DFT results

WRhNi2 in P4/mmm
functional: PET-OMat-S (machine-learned potential)
c44: 118.5 GPa
ν_VRH: 0.354
longitudinal sound speed in the polycrystalline material: 5.085 km s⁻¹
transverse sound velocity v_t of the polycrystalline aggregate: 2.419 km s⁻¹
Debye temperature from elastic constants: 345.9 K

Ta2TiWCo8 in P-4m2, at 6 GPa
functional: PBEsol
net spin moment: 0.14 μ_B/atom

ScRh4Al3 in R-3m
functional: r2SCAN
near-Fermi-level density of states (DOS, window half-width ≈ 0.2 eV): 0.244 states/eV per atom
Hill shear modulus: 100.0 GPa
E_Hill: 256.1 GPa
c11: 328.4 GPa
c12: 127.1 GPa
c13: 128.7 GPa

CrRu3 in Pm-3m, +0.8% uniaxial strain along [001]
functional: HSE06
near-Fermi-level density of states (DOS, window half-width ≈ 0.2 eV): 0.674 states/eV per atom

CaNiGe2 in Cmcm
functional: r2SCAN+rVV10
near-Fermi-level density of states (DOS, window half-width ≈ 0.2 eV): 0.411 states/eV per atom

C12H9NOS2 in P21/c
functional: MGGAC
calculated E_gap: 3.18 eV

PbTiO3 in P21/m
functional: PBEsol
bulk modulus K: 49 GPa
measured: PbTiO3 (tetragonal perovskite, P4mm): bulk modulus = 88 GPa (single crystal, Brillouin light scattering)

Ni2CuAl in P4/mmm
functional: PET-OMat-S (machine-learned potential)
formation energy per atom: -0.40 eV atom⁻¹
measured: Ni2CuAl (alloy, Pm-3m): formation enthalpy = -155.6 kJ/mol (high-temperature direct reaction calorimetry)

LaHfP2 in R-3m
functional: HSE06
near-Fermi-level density of states (DOS, window half-width ≈ 0.2 eV): 0.293 states/eV per atom
mean Fermi velocity ⟨v_F⟩: 8.111 10⁵ m/s

Ta4VCr5 in P4/mmm
functional: PBEsol
formation energy per atom: -0.01 eV atom⁻¹

ordered Sn0.0625Ge0.75Si0.1875 in Pm
functional: LDA
calculated E_gap: 0.18 eV

MgLa2 in I4/mmm, at 3 GPa
functional: r2SCAN
near-Fermi-level density of states (DOS, window half-width ≈ 0.2 eV): 0.999 states/eV per atom
mean Fermi velocity ⟨v_F⟩: 3.932 10⁵ m/s

Mg2Pt2Si3 in C2/m
functional: mBEEF
near-Fermi-level density of states (DOS, window half-width ≈ 0.2 eV): 0.279 states/eV per atom

L10 FeNi in P4/mmm
functional: SevenNet-0 (machine-learned potential)
remark: without LO-TO splitting
highest Γ-point phonon frequency: 284 cm-1

La2Lu2Ge2O in I4/mmm
functional: PBEsol
near-Fermi-level density of states (DOS, window half-width ≈ 0.2 eV): 0.966 states/eV per atom
Hill shear modulus: 46.68 GPa
E_Hill: 118.0 GPa
c11: 168.2 GPa
c12: 58.42 GPa
c13: 37.77 GPa

C18Cl12 in C2/c
functional: PET-MAD-S 1.6+D3(BJ) (machine-learned potential)
bulk modulus K: 7 GPa